First-principles data

Sn₃Se₄ in Cmc2₁, #36 / DFT-PBE / theoretical density 5.33 g/cm^3 / E_compound − E_competing phases 19 meV per atom / cohesive energy per atom 3.23 eV per atom
CrCu₆O₈Br in Fm3̄m, #225 / DFT-r2SCAN / cell volume per atom 11.3 A^3/atom
P2O2F4 in Cm / PBE+D3 / calculated band gap 5.11 eV
RhO₂H in Pmn2₁, #31 / DFT-PBEsol / calculated band gap 1.01 eV
TaMg₂N₃ in C2/m, #12 / DFT-r2SCAN / heat of formation -1.32 eV per atom
PdLa₂H₂O₂ in Cmce, #64 / DFT-r2SCAN / heat of formation -2.11 eV per atom
Mn₅Cd₈I₂₆ in P1̄, #2 / r2SCAN+rVV10 / theoretical density 5.23 g/cm^3 / E_compound − E_competing phases 48 meV per atom / cohesive energy per atom 2.39 eV per atom
Au₂KRb in I4₁/amd, #141 / DFT-PBE / theoretical density 5.06 g/cm^3 / E_compound − E_competing phases 34 meV per atom / cohesive energy per atom 2.18 eV per atom
CuMnO₅S in C2/c, #15 / DFT-r2SCAN / current spin polarization P (maximized over direction) 0.0 % / maximum altermagnetic spin splitting 0.00 eV / mean altermagnetic spin-splitting energy ⟨ΔE⟩ 0.000 eV / stabilization energy of the best altermagnetic state over the best non-altermagnetic state -7.0 meV per magnetic atom
ZnCuO₂ in P4̄m2, #115 / DFT-r2SCAN / cell volume per atom 11.4 A^3/atom
SrHfB₂O₆ in P3̄1c, #163 / DFT-r2SCAN / heat of formation -3.20 eV per atom
AcMn2Al2 in I4/mmm / DFT-r2SCAN / calculated band gap 0.00 eV
NbBeB in P63/mmc / DFT-r2SCAN / heat of formation -0.70 eV per atom
Np₂Tl₂O₇ in C2/m, #12 / DFT-r2SCAN / heat of formation -2.45 eV per atom
SiO2 in P63/mmc / DFT-PBE / cell volume per atom 21.5 A^3/atom [observed: SiO2 (P3121): volume 12.58 Å³/atom (diffraction)]
IrZrTe in P4/nmm, #129 / r2SCAN+rVV10 / cell volume per atom 21.4 A^3/atom
Cs2CaMgF6 in Fm-3m / DD-r2SCANH with spin-orbit coupling / calculated band gap 12.47 eV
Au₇Nb₅ in P3m1, #156 / DFT-r2SCAN / theoretical density 14.74 g/cm^3 / cohesive energy per atom 4.81 eV per atom / density of states at the Fermi level 0.52 per eV per atom
Fe₃LiO₆ in R3, #146 / DFT-r2SCAN / heat of formation -1.62 eV per atom
HfFe₄LiN₅ in Cm, #8 / DFT-r2SCAN / cell volume per atom 11.2 A^3/atom
Ni₃Mn₂Ge in R3̄m, #166 / DFT-r2SCAN / heat of formation -0.30 eV per atom
Ir₃RhCo₂Fe₂ in P4/mmm, #123 / DFT-r2SCAN / largest local moment 3.41 Bohr magnetons / magnetisation μ0M 1.67 T / Fermi-level spin polarization magnitude 58 % / energy by which FM order is favored over the best competing order 31 meV per magnetic atom
AlScBeS₄ in Pnma, #62 / r2SCANh / total magnetic moment per atom 0.00 μB/atom
Co3NiH in Pm-3m / DFT-PBEsol / total magnetic moment per atom 1.01 μB/atom
Mg2VB6 in P6/mmm / DFT-PBE / G-modulus 172 GPa / Young's modulus (Y) 394 GPa
LuB₂C₂ in P4/mbm, #127 / DFT-r2SCAN / theoretical density 7.57 g/cm^3 / cohesive energy per atom 6.87 eV per atom / density of states at the Fermi level 0.15 per eV per atom
Cs2AuBr in Fm-3m / DFT-PBE / theoretical density 5.31 g/cm^3 / E_compound − E_competing phases 31 meV per atom / cohesive energy per atom 2.50 eV per atom
Co₂MnP₂ in I4/mmm, #139 / DFT-r2SCAN / theoretical density 6.34 g/cm^3 / cohesive energy per atom 4.34 eV per atom / density of states at the Fermi level 0.407 per eV per atom
In₃Au₂Mg₃ in Pn3̄m, #224 / DFT-r2SCAN / cell volume per atom 20.6 A^3/atom
Al₂Ca₃P₄ in C2/c, #15 / DFT-r2SCAN / theoretical density 2.47 g/cm^3 / E_compound − E_competing phases -35 meV per atom / cohesive energy per atom 4.19 eV per atom [observed: density 2.474 g/cm³ (monoclinic, 200 K, calculated from X-ray cell)]
Ag2CO3 in Pm / DFT-r2SCAN / theoretical density 5.87 g/cm^3 / E_compound − E_competing phases 51 meV per atom [observed: Ag2CO3 (monoclinic, P21/m): density 6.077 g/cm³ (293 K)]
CoVO(PO4) in C2/c / r2SCAN+rVV10 / theoretical density 4.22 g/cm^3 / cohesive energy per atom 5.72 eV per atom